Calculated properties

| compound | symmetry | system | method | remark | result | experimental value |
|---|---|---|---|---|---|---|
| CdHgZn2S4 | R3m | -4.5% uniaxial deformation along [11-20] | r²SCAN | - | volume per atom 22 A^3/atom | - |
| TiNi2Pb | Fm-3m | - | HSE06 | - | lowest q = 0 optical phonon frequency ν_opt (minus sign if imaginary) 127.2 cm-1 | - |
| antiperovskite Sr3SnO | Pm-3m | under biaxial strain of -1.2% in the (001) plane | HSE06 | - | strain energy per atom 3.335 meV/atom | - |
| β-strontium cyanamide | - | - | PBEsol | - | maximum phonon frequency at Γ (simulation cell) 2045 cm-1 | - |
| InGa2AlSb4 | I-4 | - | PET-OMAD-S (machine-learned potential) | - | single-crystal elastic constant C44 33.05 GPa; Poisson's ratio (Voigt–Reuss–Hill average) 0.276; empirically estimated Vickers hardness 3.758 GPa; polycrystalline longitudinal elastic wave velocity v_l 3.894 km/s; transverse sound velocity v_t of the polycrystalline aggregate 2.167 km/s; θ_D^el 231.0 K | - |
| NaLi2Sb | Amm2 | - | CAM-B3LYP | - | computed E_g (direct) 3.364 eV | - |
| Sc2ZnCdSn2 | Amm2 | - | vdW-DF-C09 | - | density of states N(E) averaged over approximately E_F ± 0.4 eV 0.443 states/eV per atom | - |
| CdHgSeTe | P-6m2 | - | optB88-vdW | - | E_f -0.2 eV per atom | - |
| Ba2Zr2AsP | Imma | - | PET-OMAD-S (machine-learned potential) | without LO-TO splitting | highest phonon wavenumber at q = 0 (without LO–TO splitting) 273 cm-1 | - |
| calcium pyrovanadate | P-1 | - | r²SCAN | - | static dielectric constant κ 14 | - |
| MoRu2Ni | P-6m2 | at a pressure of 1.5 GPa | r²SCAN | - | volume per atom 13 A^3/atom | - |
| Mn5SbTe2 | I4/mmm | - | rVV10 | - | mass density 7.150 g cm⁻³; average distance from each atom to its closest neighbor 2.649 angstrom; lattice parameter a 3.805 angstrom; lattice parameter c 20.91 angstrom; mean radius of the first coordination shell around the manganese site 2.684 angstrom | - |
| Rb3KBr4F4 | Amm2 | - | PBEsol | - | computed energy gap 2.2 eV | - |
| GeSi8C | R3m | (10-10)-plane biaxial strain: +1.5%, cell clamped out of plane | LDA | - | density of states N(E) averaged over approximately E_F ± 0.2 eV 0.069 states/eV per atom | - |
| 2H-molybdenum ditelluride | - | -1% uniaxial deformation along [0001] | DD-r2SCANH | - | computed energy gap 1.1 eV | MoTe2 (P63/mmc): band gap 0.85 eV (ionic gate spectroscopy) |
| SrAgPdGe2 | I-4m2 | - | r²SCAN | - | bulk resistivity at room temperature 20 μΩ·cm | - |
| SnPbGe4 | Cm | - | PBEsol | - | mass density 6.231 g cm⁻³; average distance from each atom to its closest neighbor 2.547 angstrom; average nearest-neighbor distance around Sn (CN = 4) 2.761 angstrom; average nearest-neighbor distance around Pb (CN = 4) 2.800 angstrom | - |
| ZrWMo2 | Fm-3m | - | MS0 | - | volume per atom 17 A^3/atom | - |
| TiMnCoSn | F-43m | - | MACE-MPA-0 (machine-learned potential) | - | lowest q = 0 optical phonon frequency ν_opt (minus sign if imaginary) 202.4 cm-1 | - |
| AgAl2AsSe2 | I-4m2 | - | PET-OMAD-S (machine-learned potential) | - | volume per atom 24 A^3/atom | - |
| TaHfMo2P4 | Amm2 | - | PBEsol | without LO-TO splitting | highest phonon wavenumber at q = 0 (without LO–TO splitting) 424 cm-1 | - |
| ordered In0.5Al0.5Sb | I-42d | - | r²SCAN | - | mass density 4.971 g cm⁻³; average distance from each atom to its closest neighbor 2.718 angstrom; lattice parameter a 6.367 angstrom; lattice parameter c 12.70 angstrom; shortest In nearest-neighbor distance 2.834 angstrom | - |
| Zr2PtAl3 | P3m1 | constrained to the Ti2PtAl3 lattice | SevenNet-0 (machine-learned potential) | - | lowest q = 0 optical phonon frequency ν_opt (minus sign if imaginary) 46.14 cm-1 | - |
| NiAs-type PtSn | P63/mmc | under biaxial strain of -0.8% in the (11-20) plane | HSE06 | - | density of states N(E) averaged over approximately E_F ± 0.2 eV 0.297 states/eV per atom; mean Fermi speed 12.71 10⁵ m/s; strain energy per atom 1.543 meV/atom; average of the two in-plane principal stresses (tension taken as positive) -1.741 GPa | - |